DFT results

[DFT (PBEsol)] orthorhombic perovskite ferrous titanate (remark: not the ground state): highest spin magnetic moment among all atomic sites = 3.579 μB [measured: FeTiO3 (R-3): ordered moment 4 μB (for Fe, approximate, neutron diffraction)]
[hybrid DFT (HSE06)] MoSn₂S₄Se₂ in C2/m, No. 12: highest spin magnetic moment among all atomic sites = 1.761 μB
[DFT (r2SCAN)] NiCo2HfO6 in R3, +0.8% biaxial strain in the (0001) plane: highest spin magnetic moment among all atomic sites = 2.782 μB, energy difference ΔE with respect to the unstrained lattice = 1.404 meV/atom, mean biaxial stress (tension positive) = 2.781 GPa
[r2SCAN+rVV10] V₂OH₂F₂ in C2/c, No. 15: highest spin magnetic moment among all atomic sites = 1.557 μB
[SOGGA] Zr₄FeN₂ in Cmcm, No. 63, AFM, alternating (001) planes (remark: doubtful): highest spin magnetic moment among all atomic sites = 0.000 μB
[LAK] Ga2CrTeO8 in Cmmm, -1.2% biaxial strain in the (001) plane: highest spin magnetic moment among all atomic sites = 2.161 μB
[DFT (LDA)] CsCrSb₂S₇ in C2, No. 5, two-up, one-down spin sequence: highest spin magnetic moment among all atomic sites = 2.718 μB, E − E(FM start) = 0.405 meV per Cr atom
[r2SCAN+SOC] C4H12Br4CuN2 in C2/c: highest spin magnetic moment among all atomic sites = 0.486 μB, largest single-atom μ_orb (magnitude) = 0.008 μB
[DFT (r2SCAN)] RuGaCl₆ in R-3, No. 148, +1.5% isotropic strain within the (0001) plane: highest spin magnetic moment among all atomic sites = 0.759 μB, energy difference ΔE with respect to the unstrained lattice = 1.915 meV/atom, mean biaxial stress (tension positive) = 0.956 GPa
[r2SCAN+D3(BJ)] OsHBr₂Cl₄ in C2/m, No. 12: highest spin magnetic moment among all atomic sites = 1.999 μB
[TPSSh] CuMnGaS₃ in P1, No. 1, uudd state: highest spin magnetic moment among all atomic sites = 4.321 μB, E − E(FM start) = -3.843 meV per Mn atom
[WC] CrPt₂In in P4/mmm, No. 123, +1.2% isotropic strain within the (001) plane: highest spin magnetic moment among all atomic sites = 3.778 μB
[AM05] Mn2CuGe in P4/mmm, spins up-down-up-down: highest spin magnetic moment among all atomic sites = 2.596 μB, E − E(FM start) = 127.1 meV per Mn atom
[DFT (r2SCAN)] ZrMnRhGe in F-43m, on the lattice of TiMnRhGe: highest spin magnetic moment among all atomic sites = 0.000 μB, ν (Hill average) = 0.320, speed of sound (longitudinal, polycrystalline) = 6.920 km s⁻¹, isotropic aggregate VS = 3.560 km s⁻¹, θD^el = 503.3 K
[r2SCAN+SOC] H₄NiO₂F₂ in C2/m, No. 12: highest spin magnetic moment among all atomic sites = 1.751 μB, largest single-atom μ_orb (magnitude) = 0.086 μB
[rev-vdW-DF2] CuSiO₃ (copper metasilicate) in Pmma, No. 51 (remark: not the ground state): highest spin magnetic moment among all atomic sites = 0.634 μB
[LDA+U] C10H10FeN4O10 in P-1, at 1.5 GPa: highest spin magnetic moment among all atomic sites = 3.669 μB
[TM] AlVNb₂O₈ in Cm, No. 8, AFM, alternating (010) planes: highest spin magnetic moment among all atomic sites = 1.708 μB
[PBEsol+SOC] Ce₂HfN₂S₂ in I4/mmm, No. 139: highest spin magnetic moment among all atomic sites = 0.833 μB, largest single-atom μ_orb (magnitude) = 0.704 μB
[r2SCAN0] K2NiF4-type rubidium tetrafluoromanganate(II): highest spin magnetic moment among all atomic sites = 4.665 μB
[DFT (PBEsol)] Gd₃SbO₃ in C2/m, No. 12, P = 10 GPa (remark: not the ground state): highest spin magnetic moment among all atomic sites = 6.817 μB
[HSEsol] LaFeO₃ (lanthanum orthoferrite) in R-3c, No. 167, uudd state: highest spin magnetic moment among all atomic sites = 3.909 μB [measured: LaFeO3 (Pnma): ordered moment 4 μB (for Fe, 290 K, neutron powder diffraction)]
[hybrid DFT (HSE06)] MgCoO₂ in Pmmm, No. 47: highest spin magnetic moment among all atomic sites = 2.623 μB
[hybrid DFT (HSE06)] Ca₂CrVO₆ in C2/m, No. 12: highest spin magnetic moment among all atomic sites = 2.749 μB